According to r2SCAN, tetragonal NaNb$_{9}$W$_{4}$S$_{2}$ (P4/mmm) has an atomic volume of 17 Å³/atom.

At the r2SCAN level, rhombohedral Mg$_{13}$RuRh$_{6}$Cu$_{21}$In (R3) shows an atomic volume of 14 Å³/atom.

At the r²SCAN+rVV10 level, orthorhombic Y$_{2}$ZnSe$_{4}$ (Cmcm) shows an atomic volume of 28 Å³/atom.

At the HSE06+D3 level, Cs2LiGaAs2 (P-4m2) shows an atomic volume of 26 Å³/atom.

At the r²SCAN+U+rVV10 level, monoclinic Cu$_{9}$O$_{10}$ (C2/m) shows an atomic volume of 11 Å³/atom.

According to r2SCAN, orthorhombic arsenic(III) oxide (Pna2$_{1}$) has an atomic volume of 17 Å³/atom. In the lab, As2O3 (P21/c) shows a volume of 15.41 Å³/atom (diffraction).

According to r2SCAN, monoclinic Pm$_{2}$Ti$_{2}$O$_{7}$ (P2$_{1}$) has an atomic volume of 12 Å³/atom.

According to HSE06, ε-bismuth(III) oxide has an atomic volume of 19 Å³/atom. When it is measured, the volume is 17.62 Å³/atom (293 K, diffraction).